DFT results

PBEsol gives Ta<sub>4</sub>Mo (space group I4/m) a density of states within about 0.2 eV of the Fermi level of 1.052 states/eV per atom.

r2SCAN predicts that Pb3CdSe4 (space group I4/mmm) (I4mm order) has an energy of formation of -0.64 eV per atom.

DSH predicts that C<sub>10</sub>H<sub>8</sub>N<sub>2</sub>S<sub>2</sub> (space group P2<sub>1</sub>/c) (at 3 GPa) has a computed band gap of 4.31 eV.

PBEsol gives AgCu<sub>2</sub>Sb<sub>4</sub> (space group R-3m) a shear modulus (Hill average) of 11.41 GPa, a Young's modulus (Hill average) of 32.64 GPa, an elastic constant C11 of 97.77 GPa, an elastic constant C12 of 69.37 GPa, an elastic constant C13 of 72.95 GPa and an elastic constant C33 of 84.04 GPa.

TM gives Ag<sub>5</sub>Cu<sub>2</sub>Au (space group Pmm2) a computed band gap of 0.00 eV.

PET-OMat-S (machine-learned potential) gives BaEr2PdO5 (space group Immm) a volume of 14.7 Å³ per atom.

r2SCAN gives CsSnSbBr6 (space group P312) a mean electron mass of 0.72 electron masses.

rev-vdW-DF2 predicts that carbon dioxide (CO<sub>2</sub>) (space group Cmce) has a volume of 14.3 Å³ per atom. In experiments on CO2 (Pa-3), the volume is 14.82 Å³/atom (150 K, diffraction).

WC gives Ru<sub>2</sub>CoAl<sub>4</sub> (space group P4/mmm) a density of states within about 0.2 eV of the Fermi level of 0.284 states/eV per atom.

HSE06 predicts that LaBiIn<sub>2</sub>O<sub>6</sub> (space group P-6m2) has a volume of 15.4 Å³ per atom.

PBEsol predicts that Ba2Cu2Cd2S5 (space group C2/m) has a volume of 22.1 Å³ per atom.

PBEsol predicts that Ba2La2S5 (space group Ima2) has a density of 4.117 g/cm³, a mean distance to the nearest neighbour of 2.806 Å, a lattice constant a of 19.30 Å, a lattice constant b of 7.886 Å, a lattice constant c of 7.556 Å and a mean distance from the La site to its first shell of neighbours of 2.783 Å.

r2SCAN gives ZrAuIn (space group P4<sub>2</sub>/mmc) a density of states within about 0.4 eV of the Fermi level of 0.591 states/eV per atom and an energy relative to the F-43m order of 323.5 meV/atom.

LDA gives chlorogermane (GeH<sub>3</sub>Cl) (space group Cmc2<sub>1</sub>) a computed band gap of 4.38 eV.

r²SCAN+D3(BJ) predicts that Pd<sub>3</sub>SeS<sub>5</sub> (space group R3) has a lattice constant a of 6.209 Å, a lattice constant c of 14.37 Å, a density of 5.798 g/cm³, a mean distance to the nearest neighbour of 2.405 Å, a shortest distance from Se to its first shell of neighbours of 2.490 Å and a longest distance from Se to its first shell of neighbours of 2.490 Å.

sX-LDA predicts that BaSrLaTaO<sub>6</sub> (space group Cm) (+3% uniaxial strain along [001], other dimensions held) has a computed band gap of 4.76 eV.

PBEsol+SOC gives Ti<sub>6</sub>NiBi<sub>2</sub> (space group P-62m) a density of states within about 0.2 eV of the Fermi level of 0.927 states/eV per atom.

HSE06+D3 predicts that C<sub>14</sub>H<sub>14</sub>N<sub>4</sub>O<sub>4</sub> (space group P-1) (+3% biaxial strain in the (100) plane) has a computed band gap of 3.21 eV.

rVV10 predicts that O1-nickel dioxide (space group P-3m1) (+1.6% uniaxial strain along [1-100], other dimensions held) (remark: doubtful: it relaxed to a cell whose proportions differ from the given one's by over 8%) has a hole mass (harmonic mean over directions) of 3.183 m_e, an energy relative to the unstrained cell of 2.670 meV/atom and a uniaxial stress, positive in tension of 5.290 GPa.

MS-B86bl gives BaAg<sub>2</sub>As<sub>2</sub> (space group I4/mmm) a volume of 23.4 Å³ per atom. In the lab, it shows a volume of 23.02 Å³/atom (295 K, diffraction).

WC predicts that TaTi (space group P4/nmm) (+3% biaxial strain in the (100) plane) has a density of states within about 0.2 eV of the Fermi level of 1.885 states/eV per atom, a mean Fermi velocity of 3.142 10⁵ m/s, an energy relative to the unstrained cell of 15.63 meV/atom and a mean in-plane stress, positive in tension of 4.309 GPa.

MACE-MPA-0 (machine-learned potential) predicts that K2NiF4-type Ca2SiO4 (space group I4/mmm) has a bulk modulus of 157 GPa. Measurements on Ca2SiO4 (P21/c) find a bulk modulus of 103 GPa (powder).

HSE06 gives Mn<sub>3</sub>Co<sub>3</sub>Ni<sub>2</sub> (space group Immm) (remark: doubtful: the cell isn't fully relaxed) a volume of 12.8 Å³ per atom.

PBEsol predicts that Hg2Cd3Te5 (space group R3m) has an energy of formation of -0.28 eV per atom.